Within r2SCAN+rVV10, B3ON2H (Cm) is found to have a volume of 9.5 Å³ per atom.
InSI (Pnma) was studied in r2SCAN+rVV10, where its volume equals 35.3 Å³ per atom.
Within r2SCAN+rVV10, Ga2TeSe (P6_3mc) is found to have a volume of 27.5 Å³ per atom.
PtPb (P63/mmc) was studied in r2SCAN, where its volume equals 22.4 Å³ per atom. Experimentally, PtPb (P63/mmc) has a volume of 21.49 Å³/atom (diffraction).
Within r2SCAN+rVV10, SnO (P2_13) is found to have a volume of 17.7 Å³ per atom. Measurements on SnO (P4/nmm) find a volume of 17.48 Å³/atom (diffraction).
Ni2O(O2) (R-3m) was studied in r2SCAN+U, where its volume equals 9.3 Å³ per atom.
Within HSE06, Mg3As2I12 (P-3) is found to have a volume of 42.4 Å³ per atom.
Within r2SCAN+U+rVV10, NaW(O2)F5 (Fmm2) is found to have a volume of 16.1 Å³ per atom.
Within r2SCAN, Ni8Cu (I4/mmm) is found to have a volume of 10.6 Å³ per atom.
MgSiF6 (R-3) was studied in r2SCAN, where its volume equals 11.2 Å³ per atom.
CdZnS2 (I-42d) was studied in r2SCAN+rVV10, where its volume equals 22.0 Å³ per atom.
monoclinic MoO2 (P21/c) was studied in PBEsol, where its volume equals 10.8 Å³ per atom. Experimentally, it has a volume of 10.96 Å³/atom (diffraction).